At the r²SCAN level, tetragonal Mo2Ba3O5I2 (space group I4/mmm) shows a mean atomic volume of 21 Å³ per atom.
According to DD-r²SCANH with spin-orbit coupling, cubic HfK2Cl6 (space group Fm-3m) has a calculated energy band gap of 7.1 eV.
At the r²SCAN level, NiVO3 (space group C2/m) shows a calculated density of 3.88 g/cm^3 and an energy of cohesion of 5.55 eV/atom.
According to r²SCAN+U+rVV10 fit to orders, Monte Carlo, beta-NiO2H2 has a T_N from exchange constants fitted to spin-configuration energies of 17 K. Experimentally, NiO2H2 (P-3m1) has a Néel temperature of 24.8 K (by magnetometry).
According to r²SCAN, cubic Mg2Sr (space group Fd-3m) has a calculated density of 2.40 g/cm^3, an energy relative to competing phases of -38 meV atom⁻¹, an energy of cohesion of 1.85 eV/atom and a DOS at E_F of 0.79 per eV per atom.
According to r²SCAN, Mg3ZrCu2Hg2 (space group P4mm) has a net spin moment of 0.0 Bohr magnetons per atom.
According to GGA-PBE, CsCrBr2Cl2 (space group C2/c) has a maximum local magnetic moment of 2.65 μ_B, a saturation magnetisation μ_0M_s of 0.14 T and an energy of the lowest non-ferromagnetic order relative to the ferromagnetic state of 0.0 meV per magnetic atom.
According to HSE, monoclinic WHgSr2O6 (space group P2_1/c) has a calculated smallest valence-to-conduction band separation at the same k-point of 3.37 eV.
According to GGA-PBE, hexagonal Be3OsW2 (space group P6_3/mmc) has a calculated density of 13.69 g/cm^3, an energy relative to competing phases of 69 meV atom⁻¹, an energy of cohesion of 6.23 eV/atom and a DOS at E_F of 0.36 per eV per atom.
According to r²SCAN+U, Ca6Ti6GeF40 (space group P1) has a calculated energy band gap of 5.3 eV.
At the r²SCAN+U+rVV10 level, rutile MoO2 (space group P42/mnm) shows a formation energy from the elements of -2.1 eV/atom. In the lab, it shows a formation enthalpy of -130 kcal/mol, or -1.879 eV/atom (tetragonal, TiO2 type, 298 K).
At the G0W0@r²SCAN level, tetragonal TaLi3S4 (space group I-42m) shows a calculated minimum direct gap minus fundamental gap from G0W0, excluding exciton binding of 0.19 eV.
At the r²SCAN+U level, MnF3 (space group I4/mcm) shows a formation energy from the elements of -2.8 eV/atom. In experiments on MnF3 (C2/c), the formation enthalpy is -1071.1 kJ/mol (298 K).
According to r²SCAN+rVV10, rhombohedral Li2SiTeO6 (space group R3) has a calculated smallest valence-to-conduction band separation at the same k-point of 3.47 eV.
According to r²SCAN, monoclinic MgTi2O10P2 (space group P2_1/c) has a mean atomic volume of 12 Å³ per atom.
According to r²SCAN+U+rVV10, hexagonal VTlI3 (space group P6_3/mmc) has a calculated density of 5.96 g/cm^3 and an energy relative to competing phases of 62 meV atom⁻¹.